Calculations on TiNiSi4 (space group P4/mmm) (+0.8% biaxial strain in the (100) plane) with DFT (r2SCAN) yield an EPC constant λ of 0.240 and a conduction-electron mean free path at 300 K of 10.81 nm.
Calculations on Ti2HfN3 (space group Immm) (using the Ti2NbN3 cell parameters) with DFT (r2SCAN) yield an EPC constant λ of 0.731 and a conduction-electron mean free path at 300 K of 3.891 nm.
Calculations on Zr2Al3 (space group Fdd2) with DFT (PBEsol) yield an EPC constant λ of 0.326 and a conduction-electron mean free path at 300 K of 5.617 nm.
With DFT (PBEsol), we obtain for VTa (space group Cmmm) (using the VMo cell parameters) an EPC constant λ of 1.282 and a conduction-electron mean free path at 300 K of 2.351 nm. When unstrained Ta0.5V0.5 (alloy, Im-3m) is measured, the electron–phonon coupling constant is 0.558 (by McMillan's formula, McMillan formula).
With DFT (r2SCAN), we obtain for CuPSe (space group Pmn2_1) an EPC constant λ of 0.447 and a conduction-electron mean free path at 300 K of 6.691 nm.
With DFT (PBEsol), we obtain for NbSi (space group P2_13) an EPC constant λ of 0.778 and a conduction-electron mean free path at 300 K of 4.437 nm.
Calculations on Sc3AlO (space group Pm-3m) (on the lattice of Sc3GaO) with DFT (r2SCAN) yield an EPC constant λ of 0.384 and a conduction-electron mean free path at 300 K of 4.878 nm.
With DFT (r2SCAN), we obtain for Ta3W2Mo (space group Cmm2) an EPC constant λ of 0.446 and a conduction-electron mean free path at 300 K of 8.789 nm.
With DFT (PBEsol), we obtain for WNiB (space group Cmcm) (on the lattice of TaNiB) an EPC constant λ of 0.363 and a conduction-electron mean free path at 300 K of 6.076 nm.
With DFT (r2SCAN), we obtain for Y3InO (space group Pm-3m) an EPC constant λ of 0.405 and a conduction-electron mean free path at 300 K of 5.335 nm.
With DFT (r2SCAN), we obtain for ordered Mo0.4W0.6C (space group Amm2) (using the Ta2W3C5 cell parameters) an EPC constant λ of 0.179 and a conduction-electron mean free path at 300 K of 18.98 nm.
With DFT (PBEsol), we obtain for VW (space group Fd-3m) an EPC constant λ of 0.405 and a conduction-electron mean free path at 300 K of 8.987 nm.
Calculations on Ba2NiSi3 (space group Pmm2) with DFT (r2SCAN) yield an EPC constant λ of 0.545 and a conduction-electron mean free path at 300 K of 3.726 nm.
Calculations on ScSi (space group Pnma) with DFT (r2SCAN) yield an EPC constant λ of 0.222 and a conduction-electron mean free path at 300 K of 9.549 nm.
With DFT (r2SCAN), we obtain for NbAl (space group Cmmm) an EPC constant λ of 0.297 and a conduction-electron mean free path at 300 K of 12.64 nm.
Calculations on RuCu2 (space group Cmcm) with DFT (PBEsol) yield an EPC constant λ of 0.298 and a conduction-electron mean free path at 300 K of 4.684 nm.